First-principles data

## MgCd2Zn3O6 in P3m1, +2% biaxial strain in the (0001) plane
DFT (LDA) results
lattice parameter along the a axis: 3.337 Å
lattice parameter c: 15.91 Å
crystal density: 5.856 g/cm^3
⟨d_NN⟩: 1.973 Å
d_min(O–first shell): 1.919 Å
d_max from O to its first coordination shell: 2.182 Å

## IrCo2 in P3m1, -1% uniaxial strain along [1-100]
MACE-MPA-0 (machine-learned potential) results
strain energy per atom: 1.581 meV per atom
uniaxial normal stress (compression negative): -4.108 GPa

## Li3NiB3O7 in P-1
PBE+U results
net spin moment: 0.14 μB per atom

## CrFeCl4 in Cm, +1.2% biaxial strain in the (001) plane
DFT (LDA) results
density of states within about 0.2 eV of the Fermi energy: 0.724 states/eV per atom
DOS spin polarization near E_F: -19.72 %
largest atomic spin magnetic moment: 3.696 μB
strain energy per atom: 1.751 meV per atom
mean biaxial stress (tension positive): 1.145 GPa

## Ba2CaHf3O9 in Amm2
MACE-MPA-0 (machine-learned potential) results
lowest Γ-point phonon frequency excluding acoustic modes (imaginary reported as negative): -122.0 1/cm

## ordered In0.5Al0.5Bi in P-4m2, +2.4% biaxial strain in the (001) plane
PET-MAD-S 1.6 (machine-learned potential) results
average volume per atom: 35.9 A^3/atom

## Ti3Mo3Al2C4 in P3m1, +2% biaxial strain in the (10-10) plane, other dimensions held
DFT-PBE results
density of states within about 0.4 eV of the Fermi energy: 0.470 states/eV per atom
strain energy per atom: 13.33 meV per atom
mean biaxial stress (tension positive): 8.234 GPa

## Sr2ZnN2 in I4/mmm, -1% biaxial strain in the (100) plane
DFT-PBEsol results
lattice parameter c: 12.59 Å
crystal density: 4.862 g/cm^3
⟨d_NN⟩: 2.086 Å
d_min(Zn–first shell): 1.816 Å
d_max from Zn to its first coordination shell: 1.816 Å
out-of-plane strain ε_⊥ for the (100) orientation: 0.597 %
observed: unstrained Sr2ZnN2 (I4/mmm): a = 3.857, c = 12.935 Å (diffraction)

## SrCaO2 in P4/mmm
DFT-r2SCAN results
remark: doubtful
electron band mass: 0.55 m_0

## ordered Ta1.6Nb0.4C in C2/m
DFT-PBEsol results
heat of formation: -0.64 eV per atom

## Na2SnWO6 in R-3
DFT-r2SCAN results
electron band mass: 0.68 m_0

## MgRu6As2P2 in Amm2
DFT-PBE results
heat of formation: -0.39 eV per atom

## ordered PbTi0.5Zr0.5O3 in Fm-3m
DFT-PBE results
lowest Γ-point phonon frequency excluding acoustic modes (imaginary reported as negative): -131.2 1/cm

## ScTaP2Cl2 in P2/m
PBE+D3(BJ) results
average distance from the P site to its 5 nearest neighbors: 2.818 Å

## Fe2O3 in R-3c, -1.5% biaxial strain in the (0001) plane
DFT-PBEsol results
out-of-plane strain ε_⊥ for the (0001) orientation: 1.841 %

## HfMoSe4 in P-3m1, -0.75% biaxial strain in the (0001) plane
rev-vdW-DF2 results
density of states within about 0.4 eV of the Fermi energy: 0.194 states/eV per atom